## monoclinic Ag7In3 (space group No. 12)
r²SCAN+D3(BJ)-ATM results
volume: 18.4 Å³/atom

## Cs2PaF7 (space group C2/c)
PET-MAD-S 1.6 (machine-learned potential) results
volume: 18.6 Å³/atom
expt.: volume = 18.07 Å³/atom (100 K, diffraction)

## FeCu2Al4 (space group I4/mmm)
r²SCAN results
volume: 13.7 Å³/atom

## trigonal Ca2OCl2 (space group No. 164)
HSE06+D3 results
volume: 21.4 Å³/atom